crystal & space group & case & method & remark & result & lab value \\
\hline
WMoS3Se & P3m1 & +1% biaxial strain in the (0001) plane & PET-MAD-S 1.6+D3(BJ) (machine-learned potential) & - & E(ε) − E(0) 3.231 meV atom⁻¹; average in-plane stress (tensile positive) 2.774 GPa & - \\
cubic AlN & F-43m & - & PBE+D3(BJ) & - & mean atomic volume 10.4 Å^3/atom & AlN (P63mc): volume 10.43 Å³/atom (diffraction) \\
Ga₃Al₃N₃As₂P & P31m & -3.6% biaxial strain in (0001), no Poisson relaxation & DFT (PBEsol) & - & ⟨dNN⟩ 2.016 angstrom; shortest bond length from As to its first coordination sphere 2.308 angstrom; longest As–neighbour distance in the first coordination sphere 2.389 angstrom & - \\
rock salt ScS & Fm-3m & - & BLYP & without LO-TO splitting & highest optical phonon frequency at Γ 268 cm-1 & - \\
CsInS₂ & I4/mcm & - & DFT (PBEsol) & - & low-frequency dielectric constant 8.3 & - \\
CdSnO3 & C2/m & -3% biaxial strain in the (001) plane & LAK & - & average electron effective mass 0.22 m₀ & - \\
CsK3Hg4Sb4 & P2/m & +3% uniaxial strain along [100] & PET-OMat-S (machine-learned potential) & - & mean atomic volume 38.6 Å^3/atom & - \\
InB₃Al₂N₆ & P3m1 & - & DFT (PBE) & - & density 4.349 g/cm^3; ⟨dNN⟩ 1.671 angstrom; lattice parameter a 2.932 angstrom; cell parameter along the c axis 14.63 angstrom; average distance from the B site to its 4 nearest neighbors 1.707 angstrom & - \\
NaF₂ & - & free-standing 2D crystal & PBE+U & doubtful & electron work function 6.33 eV & - \\
TaWO4 & P-421m & - & PBE+U & - & density of states within about 0.4 eV of the Fermi energy 0.375 states/eV per atom & - \\
Zr4TaNbMo2N8 & Fmm2 & +1% biaxial strain in the (001) plane & DFT (PBEsol) & - & density of states within about 0.4 eV of the Fermi energy 0.345 states/eV per atom; E(ε) − E(0) 3.958 meV atom⁻¹; average in-plane stress (tensile positive) 5.964 GPa & - \\
ordered Sn₀.₁₂₅Ge₀.₁₂₅Si₀.₇₅ & P-42m & uniaxial [110] strain of +2.25% & DFT (PBE) & - & lowest optical-branch frequency at the BZ center (negative for an imaginary mode) 84.64 cm-1 & - \\
Zr₃Mo₃Bi₂ & R32 & (0001) in-plane biaxial strain of -3% & DFT (PBE) & - & lattice parameter a 7.432 angstrom; cell parameter along the c axis 9.758 angstrom; density 10.46 g/cm^3; ⟨dNN⟩ 2.759 angstrom; shortest bond length from Bi to its first coordination sphere 2.957 angstrom; longest Bi–neighbour distance in the first coordination sphere 3.051 angstrom & - \\
NaLiP2Se4 & Cm & - & DFT (PBEsol) & doubtful: the gap is so narrow that the bands may be inverted & harmonic average of the effective mass of holes over crystal directions 0.103 m₀ & - \\
TiOCl & - & free-standing 2D crystal, under an in-plane biaxial strain of -1.2% & DFT (LDA) & - & density of states within about 0.2 eV of the Fermi energy 0.454 states/eV per atom; E(ε) − E(0) 2.873 meV atom⁻¹; mean in-plane stress (σxx + σyy)/2 (negative in compression) -1.898 N/m & - \\
marcasite-type RuAs₂ & Pnnm & - & RPBE & - & lowest optical-branch frequency at the BZ center (negative for an imaginary mode) 123.7 cm-1 & - \\